DFT-r2SCAN gives Ca3AlAs3 in Pnma a theoretical energy band gap of 1.08 eV.
r2SCAN+D3 gives Ti2PTe2 in R-3m a theoretical energy band gap of 0.00 eV. When it is measured, the band gap is 0 eV (rhombohedral tetradymite type, metallic, no gap).